Simulation summary

| compound | symmetry | system | method | V/N [Å³/atom] | measured |
|---|---|---|---|---|---|
| AlCNb2 MAX phase | P6_3/mmc | - | MACE-MPA-0 (machine-learned potential) | 14.8 | - |
| triclinic Li3O12TaTe4 | P1 | (001) plane strained biaxially by -2.25% | SevenNet-0 (machine-learned potential) | 14.4 | - |
| hexagonal Mg3Sr | P6_3/mmc | - | PBE | 30.1 | - |
| trigonal ordered In0.5Ga0.5P | P3m1 | - | PBEsol | 22.7 | - |
| monoclinic Li2Pd7Pt7 | C2 | - | PBEsol | 14.3 | - |
| W4SSe6Te | Cm | -2.25% biaxial strain in the (100) plane | rev-vdW-DF2 | 20.2 | - |
| cubic AlMoRu2 | Fm-3m | - | LDA | 13.6 | - |
| cubic zinc telluride | F-43m | - | r²SCAN+D4 | 28.2 | volume = 28.08 Å³/atom (diffraction) |
| tetragonal MgO6PbSn2 | P4/mmm | - | MACE-MPA-0 (machine-learned potential) | 13.4 | - |
| hexagonal BaPt5 | P6/mmm | (0001) plane strained biaxially by +0.75% | r²SCAN | 19.6 | - |
| monoclinic AgIn | C2/m | (001) plane strained biaxially by -1.5% | PBEsol | 19.9 | - |
| ε-iron monosilicide | - | - | vdW-DF | 11.5 | - |